When Ba$_2$LaVO$_6$ in Cmc2$_1$, #36 is calculated with PBE, the heat of formation is -2.98 eV atom⁻¹.

We ran HSEsol on RbCu$_2$I$_3$ in Cmcm, #63 and found that its heat of formation is -0.78 eV atom⁻¹.

When Ni2CuZn in P4/mmm is calculated with r2SCAN, the density is 9.12 g/cm3, the atomization energy per atom is 3.76 eV atom⁻¹ and the density of states at the Fermi level is 0.59 per eV per atom.

We ran PBEsol on TlSmTe$_2$ in R-3m, #166 and found that its f-electron excitation energy to the unoccupied bands in the Hubbard-I approximation is 6.6 eV.

We ran PBE on CaSO$_4$ in Cmcm, #63 and found that its shear modulus is 30 GPa and its elastic modulus is 76 GPa. In the lab, it shows a shear modulus of 29.1 GPa (anhydrite, isotropic polycrystalline average) and a Young's modulus of 87 GPa (anhydrite).

We ran PBE on InSb$_2$S$_4$Cl in C2/m, #12 and found that its density is 4.17 g/cm3, its ΔE vs. competing phases is -7 meV/atom and its atomization energy per atom is 3.15 eV atom⁻¹.

When LiSr$_3$Fe$_2$N$_3$ in Cccm, #66 is calculated with r2SCAN, the density is 4.36 g/cm3, the ΔE vs. competing phases is 49 meV/atom and the atomization energy per atom is 3.99 eV atom⁻¹.

When Cs2KMnO4 in Cmc21 is calculated with a search for the first decomposition (r2SCAN+U), in part estimated by learned potentials (remark: the crystal is unstable), the reaction energy for O$_2$ evolution is 4.55 eV per molecule.

We ran r2SCAN on HfNi5 in P6/mmm and found that its computed energy gap is 0.00 eV.

When Sr2PbFeO6 in I4/m is calculated with r2SCAN+U, the computed energy gap is 0.50 eV.

We ran r2SCAN on cubic perovskite KOsO$_3$ and found that its density is 7.81 g/cm3, its ΔE vs. competing phases is 43 meV/atom and its atomization energy per atom is 4.93 eV atom⁻¹.

We ran HSE06 on B$_2$Te$_2$O$_7$ in C2, #5 and found that its computed minimum direct energy gap is 5.25 eV.

When C16 Zr$_2$Ni is calculated with PBE, the magnetic moment per atom is 0.00 μ_B/atom.

We ran PBE on AgCl in P6$_3$/mmc, #194 and found that its computed energy gap is 1.34 eV. In the lab, AgCl (phase not stated) shows a band gap of 3.2 eV (50 K).

When cubic perovskite TlCrF$_3$ is calculated with r2SCAN, the magnetic moment per atom is 0.80 μ_B/atom.

When Ba$_2$CuO$_2$(OH)$_2$ in C2/c, #15 is calculated with r2SCAN+rVV10, the average volume per atom is 13.3 Å3/atom.

We ran HSE06 on LaCuSe$_2$ in P2$_1$/c, #14 and found that its computed energy gap is 1.73 eV.

We ran r2SCAN+rVV10 on Ag$_2$TcBr$_6$ in R-3, #148 and found that its average volume per atom is 26.6 Å3/atom.

We ran r2SCAN on Cd3MnSe4 in P-43m and found that its computed energy gap is 1.26 eV.

We ran r2SCAN+rVV10 on Sr$_2$NI in R-3m, #166 and found that its heat of formation is -1.35 eV atom⁻¹.

When CaO is calculated with r2SCAN, the density is 3.38 g/cm3 and the atomization energy per atom is 5.68 eV atom⁻¹. Experiment gives CaO (Fm-3m) a density of 3.3 g/cm³ (cubic, 293 K) and a cohesive energy of 5.47 eV per atom (with the zero-point motion left in, extrapolated to 0 K, from enthalpies of formation and atomisation).

When CsLi3Te2 in P4/nmm is calculated with r2SCAN, the average volume per atom is 29.1 Å3/atom.

When Hg$_3$IBr$_5$ in Cc, #9 is calculated with r2SCAN+rVV10, the bulk modulus is 12 GPa.

When BaBe$_2$N$_2$ in I4/mcm, #140 is calculated with derived from G0W0 with the Bethe-Salpeter equation (from r2SCAN), the computed absolute difference between the optical band gap and 3.9 eV is 1.47 eV.